Computed values

| formula | space group | case | measured | method | remark | result |
|---|---|---|---|---|---|---|
| rocksalt NSc | Fm-3m | (110) biaxial strain, ε = +1.5% | - | PET-OMat-S (machine-learned potential) | - | lowest zone-center optical phonon frequency (negative if imaginary) 226.9 cm⁻¹ |
| BeMg3S2Se2 | R3m | - | - | r²SCAN | - | m_e* 0.27 m0 |
| As3B7P2Sb2 | R3m | +3.6% equibiaxial strain in (11-20), other strain components zero | - | r²SCAN | - | average nearest-neighbour interatomic distance 2.094 Å; shortest bond length from Sb to its first coordination sphere 2.196 Å; longest Sb bond length in the first coordination shell 2.382 Å |
| Ga2P2Sr | R-3m | - | - | CAM-B3LYP | - | theoretical direct band gap 3.277 eV |
| CaPt3SrZn | R3m | - | - | AM05 | - | DOS near E_F (about ±0.2 eV) 0.289 states/eV per atom |
| Cu2In | Cmcm | at 8 GPa | - | HISS | - | mean atomic volume 14 Å³ per atom |
| CaMg2NSb | P4/mmm | - | - | PET-OMAD-S (machine-learned potential) | - | K_0 72 GPa |
| Ga3La4Si5 | Cm | lattice fixed to that of Sc4Ga3Si5 | - | HSE | - | theoretical band gap E_g 0.0 eV |
| MgOSc3 | Pm-3m | - | - | r2SCAN+rVV10 | - | DOS near E_F (about ±0.2 eV) 0.514 states/eV per atom; Drude plasma energy ħω_p averaged over directions 2.862 eV; ρ × λ (directional average) 20.19 10⁻¹⁶ Ω m² |
| WCo2B4 | Immm | - | - | r2SCAN+rVV10 | - | mean atomic volume 8 Å³ per atom |
| body-centered tetragonal OZn | - | [001] axis strained uniaxially by +2.4% | unstrained OZn (P63mc): volume = 11.90 Å³/atom (293 K, diffraction) | r²SCAN | - | mean atomic volume 12 Å³ per atom |
| CrB-type CaSi | Cmcm | - | volume = 24.22 Å³/atom (diffraction) | SevenNet-0 (machine-learned potential) | - | mean atomic volume 24 Å³ per atom |
| In2SnS5 | P1 | on the lattice of In2SnSe5 | - | HSE | - | lowest zone-center optical phonon frequency (negative if imaginary) 42.12 cm⁻¹ |
| CaS2Se2Zn3 | R3m | - | - | GGA-PBEsol | doubtful | orientationally averaged electronic relative permittivity ε_r,∞ 6.119; long-wavelength index of refraction (isotropic average) 2.474 |
| Ac2Cs2S3Se | Pm | - | - | GGA-PBEsol | - | low-frequency dielectric constant 12 |
| AgAlScZn | F-43m | - | - | GGA-PBEsol | - | K_0 101 GPa |
| InGa2Al2N5 | I-4m2 | - | - | GGA-PBEsol | - | Voigt–Reuss–Hill shear modulus 93.13 GPa; VRH Young's modulus 238.4 GPa; single-crystal elastic constant C11 338.4 GPa; single-crystal elastic constant C12 58.94 GPa; single-crystal elastic constant C13 146.3 GPa |
| TaWNb8 | P-1 | - | - | r²SCAN | - | DOS near E_F (about ±0.4 eV) 1.210 states/eV per atom; Voigt–Reuss–Hill shear modulus 37.34 GPa; VRH Young's modulus 105.1 GPa; highest phonon frequency at q = 0 for the cell used in the calculation 207.9 cm⁻¹; E_mix (ref. WNb4 and TaNb4, both C2/m) -6.682 meV atom⁻¹; ν_VRH 0.407 |
| LaO4Y | P1 | (010) biaxial strain, ε = +3% | - | PBEsol0 | - | theoretical band gap E_g 5.1 eV |
| As2HfRu2 | I4/mmm | - | - | DFT-LDA | - | DOS near E_F (about ±0.2 eV) 0.384 states/eV per atom |
| AuBr2ClNa4 | P2/m | - | - | DFT-LDA | - | mean atomic volume 23 Å³ per atom |
| ilmenite CdO3Sn | R-3 | [11-20] axis strained by +1.5%, remaining dimensions unchanged | - | GGA-PBEsol | doubtful | low-frequency dielectric constant 13 |
| AgGeP | R3m | - | - | r²SCAN | - | lowest zone-center optical phonon frequency (negative if imaginary) 69.55 cm⁻¹ |
| In4Sc3Si2 | P-62m | - | - | GGA-PBEsol | - | single-crystal elastic constant C33 110.7 GPa; single-crystal elastic constant C44 30.74 GPa; ν_VRH 0.347; longitudinal wave velocity of the polycrystalline aggregate 4.402 km s⁻¹; transverse wave speed c_T in a polycrystalline solid 2.131 km s⁻¹; Debye temperature Θ_D from the average sound velocity 260.4 K |
| LaP2Ti | R-3m | lattice fixed to that of LaScP2 | - | GGA-PBEsol | - | DOS near E_F (about ±0.2 eV) 0.648 states/eV per atom; avg. Fermi velocity v_F 3.496 10⁵ m/s |
| P5Y | P21/m | [010] axis strained uniaxially by -1.6% | - | DFT-LDA | doubtful: the gap is so narrow that the bands may be crossed or inverted | theoretical band gap E_g 0.1 eV |
| TaW4 | R-3m | (11-20) biaxial strain, ε = +1% | - | EAM (force field) | - | lowest zone-center optical phonon frequency (negative if imaginary) 134.8 cm⁻¹ |
| NaSe4TeTl | Cm | - | - | GGA-PBEsol | - | ΔH_f -0.3 eV per atom |
| L12 GePt3 | - | - | - | PET-OMat-S (machine-learned potential) | - | mean atomic volume 16 Å³ per atom |
| HgMg2Se6Zn3 | P3m1 | lattice fixed to that of Mg2HgZn3S6 | - | N12-SX | - | theoretical band gap E_g 1.9 eV |
| Hf2NbTe2 | I4/mmm | - | - | PBEsol+DMFT | - | largest persistent d-electron local moment in the paramagnet 0.100 μB; largest instantaneous d-shell moment m_inst 1.730 μB; ratio of the quasiparticle effective mass to the band mass 1.060 |
| Cu3Nb2Ni3Ru3Ta | P-1 | - | - | rev-vdW-DF2 | doubtful: it includes the strain energy of another functional's geometry | ΔH_f -0.2 eV per atom |